Within LDA, CuSnO2 (P4mm) is found to have a volume of 14.5 Å3/atom.

Within PBE, Ti3ZrNb2N6 (P3m1) (at 12 GPa) is found to have a volume of 10.0 Å3/atom.

FeNiB₂ (Pmn2₁, no. 31) (uniaxially strained by +1.5% along [100], zero transverse strain) was studied in CHGNet 0.3.0 (machine-learned potential), where its strain energy Es equals 1.856 meV/atom and its axial stress under uniaxial loading (tensile positive) equals 4.452 GPa.

AuPtCd₂Pb₂ (F222, no. 22) was studied in SevenNet-l3i5 (machine-learned potential), where its incompressibility equals 52 GPa.

Within LDA, ReNi₂Zn (Pmmm, no. 47) is found to have an electronic density of states near the Fermi level (within about 0.2 eV) of 0.801 states/eV per atom and a mean Fermi speed of 2.642 10⁵ m/s.

Within LDA, fcc Cu is found to have an elastic constant C44 of 99.84 GPa. As measured, Cu (Fm-3m) has a C44 of 75.3 GPa (cubic, single crystal, 298 K, adiabatic).

Within PBEsol, TaWMo₂Si₈ (Pmmm, no. 47) (under biaxial strain of +0.75% in the (100) plane) is found to have an electronic density of states near the Fermi level (within about 0.4 eV) of 0.218 states/eV per atom, a strain energy Es of 1.909 meV/atom and an average in-plane normal stress (+ tensile, − compressive) of 3.158 GPa.

Within PET-OMat-S (machine-learned potential), RuRhAl (I4mm, no. 107) (remark: without LO-TO splitting) is found to have an ω_max(Γ) of 341 1/cm.

Within PBEsol, TlGaTi₂S₆ (Pmm2, no. 25) (uniaxial strain ε = -1.5% along [100]) is found to have a calculated minimum direct energy gap of 0.637 eV.

Within LDA, a 2D slab of HfSSe (+1% in-plane biaxial strain) is found to have a calculated minimum direct energy gap of 0.865 eV.

Within rVV10, ThAu₂ (P6/mmm, no. 191) is found to have a volume of 23.6 Å3/atom. In the lab, it shows a volume of 22.25 Å³/atom (diffraction).

zinc-blende InP (F-43m) was studied in LDA, where its calculated minimum direct energy gap equals 0.213 eV. Measurements on InP (F-43m) find a band gap of 1.3 eV (300 K).

Cs₂TlFeF₆ (Fm-3m, no. 225) was studied in SevenNet-0 (machine-learned potential), where its volume equals 20.7 Å3/atom.

YCd₄SbO₄ (P4/mmm, no. 123) (pressurized to 7.5 GPa) was studied in PBE, where its calculated minimum direct energy gap equals 0.157 eV.

InCuGa₂O₄ (P-6m2, no. 187) was studied in PBE, where its a-axis lattice constant equals 3.031 Å, its unit cell dimension c equals 12.41 Å, its density ρ equals 6.421 g/cm³ and its mean NN distance equals 2.001 Å.

TiHfO4 (Cmmm) (on the lattice of SnHfO4) was studied in HSE06, where its calculated minimum direct energy gap equals 3.584 eV.